Simulation summary

PBEsol+D3(BJ) predicts that ordered Ga0.5Al0.5Sb (space group No. 156) has a V/N of 27.9 Å3/atom.

PET-OMAD-S (machine-learned potential) gives ZrNi2Si2 (space group I4/mmm) a Voigt–Reuss–Hill shear modulus of 66.92 GPa, a VRH Young's modulus of 177.2 GPa, a single-crystal elastic constant C11 of 231.1 GPa, a single-crystal elastic constant C12 of 105.7 GPa, a single-crystal elastic constant C13 of 148.1 GPa and a single-crystal elastic constant C33 of 259.2 GPa.

PBEsol predicts that NaNO2 (space group Imm2) (-0.5% biaxial strain in the (010) plane) has an effective mass of electrons of 2.81 mₑ.

PET-OMAD-S (machine-learned potential) predicts that Pd2SrP2 (space group No. 139) (remark: without LO-TO splitting) has a top zone-centre optical mode of 378 cm⁻¹.

PET-MAD-S 1.6 (machine-learned potential) predicts that AlB2N2P (space group No. 119) ((001) plane strained biaxially by +1.2%) has a V/N of 9.5 Å3/atom.

In the lab, unstrained SiS2 (Ibam) shows a volume of 24.65 Å³/atom (diffraction). LDA predicts that orthorhombic SiS2 (space group Ibam) (-1.2% biaxial strain in the (100) plane) has a V/N of 22.2 Å3/atom.

When AlSb (F-43m) at ambient pressure is measured, the smallest direct gap is 2.22 eV. HSEsol predicts that AlSb (space group F-43m) (at 8 GPa) has a theoretical lowest direct band-gap energy E_dir of 3.344 eV.

When GaSb (F-43m) at ambient pressure is measured, the hole mass is 0.06 m_e (smallest effective mass). WC gives GaSb (at a pressure of 3 GPa) a hole effective mass (harmonic mean over directions) of 0.049 mₑ.